DFT results

PBEsol run on tetragonal GaMnNiPd [I-4m2, no. 119] finished: cell volume per atom = 13 Å³ per atom
PET-MAD-S 1.6 (machine-learned potential) run on ZrNbSi2Bi2 [P4mm], +2.4% uniaxial strain along [001] finished: cell volume per atom = 21 Å³ per atom
PBEsol run on orthorhombic Fe3O5Sr2 [Immm, no. 71] finished: cell volume per atom = 12 Å³ per atom
PBEsol run on In3AlSb4 [R-3m] finished: cell volume per atom = 26 Å³ per atom
OFR2 run on TiFeSi2 [Fm-3m] finished: cell volume per atom = 13 Å³ per atom [measured: TiFeSi2 (Pbam): volume = 13.05 Å³/atom (diffraction)]
PBEsol run on tetragonal Hf2InOs [P4/mmm, no. 123] finished: cell volume per atom = 19 Å³ per atom
HSE06 run on CdAuF5 [P-1] finished: cell volume per atom = 18 Å³ per atom
PBEsol run on tetragonal BaIn3Mg [I-4m2, no. 119] finished: cell volume per atom = 28 Å³ per atom
HISS run on NiCuAl [Imma], at 4.5 GPa finished: cell volume per atom = 12 Å³ per atom
rVV10 run on triclinic C9H9ClN2O2 [P-1, no. 2] finished: cell volume per atom = 10 Å³ per atom [measured: volume = 10.20 Å³/atom (298 K, diffraction)]
PET-OMat-S (machine-learned potential) run on Ba2TiRuO6 [I4/mmm] finished: cell volume per atom = 13 Å³ per atom
GFN1-xTB (tight binding) run on orthorhombic ordered W0.25Mo0.75S1.5Se0.5 [Imm2, no. 44] (remark: doubtful: it relaxed to a cell whose proportions differ from the given one's by over 8%) finished: cell volume per atom = 18 Å³ per atom
r2SCAN-L run on trigonal In2Pd3 [P-3m1, no. 164] finished: cell volume per atom = 19 Å³ per atom
r2SCAN run on tetragonal BaIn6Sn2 [P4/mmm, no. 123] finished: cell volume per atom = 30 Å³ per atom
r2SCAN+D4 run on monoclinic C6H4ClNO [P21, no. 4], +1% equibiaxial strain in (100) finished: cell volume per atom = 12 Å³ per atom
rev-vdW-DF2 run on trigonal Al2GeMgO6 [P-3m1, no. 164] finished: cell volume per atom = 11 Å³ per atom
MACE-MPA-0 (machine-learned potential) run on orthorhombic AlCo3CuTi [Amm2, no. 38] finished: cell volume per atom = 12 Å³ per atom
SOGGA run on tetragonal AuPd12Sn3 [P4/mmm, no. 123] finished: cell volume per atom = 15 Å³ per atom
SevenNet-l3i5 (machine-learned potential) run on NbMoInC [P-3m1] finished: cell volume per atom = 16 Å³ per atom
vdW-DF-C09 run on cubic LiNbRhTl [F-43m, no. 216] finished: cell volume per atom = 16 Å³ per atom
PBEsol run on rhombohedral Al3CoW2 [R-3m, no. 166], -3% equibiaxial strain in (0001) finished: cell volume per atom = 13 Å³ per atom
PBEsol run on Ba2SrCaP2O [Cmcm] finished: cell volume per atom = 26 Å³ per atom
PBEsol run on tetragonal CuSb2Sn [I-42d, no. 122], +1.5% equibiaxial strain in (001) finished: cell volume per atom = 29 Å³ per atom
PBEsol run on tetragonal Na2NbO4Tl [I-42m, no. 121] finished: cell volume per atom = 16 Å³ per atom
PET-MAD-S 1.6 (machine-learned potential) run on cubic GaPd [Pm-3m, no. 221] finished: cell volume per atom = 14 Å³ per atom [measured: GaPd (P213): volume = 14.68 Å³/atom (295 K, diffraction)]
MACE-MPA-0 (machine-learned potential) run on cubic Mg2NY6 [Fm-3m, no. 225], -2.4% equibiaxial strain in (001) finished: cell volume per atom = 26 Å³ per atom
vdW-DF2 run on CsHS [P21/m] finished: cell volume per atom = 32 Å³ per atom
PET-OMat-S (machine-learned potential) run on GeAs2S2Te2 [Pmm2] finished: cell volume per atom = 26 Å³ per atom
PBEsol run on MgZr4Co5 [P4/mmm] finished: cell volume per atom = 15 Å³ per atom
PET-OMAD-S (machine-learned potential) run on HgPbZn2Te4 [C2/m] finished: cell volume per atom = 26 Å³ per atom
PET-MAD-S 1.6 (machine-learned potential) run on orthorhombic AsPd2 [Cmc21, no. 36], -1.2% equibiaxial strain in (001) finished: cell volume per atom = 15 Å³ per atom [measured: unstrained AsPd2 (Cmc21): volume = 14.98 Å³/atom (diffraction)]
LDA run on cubic IrSb [Fm-3m, no. 225] finished: cell volume per atom = 19 Å³ per atom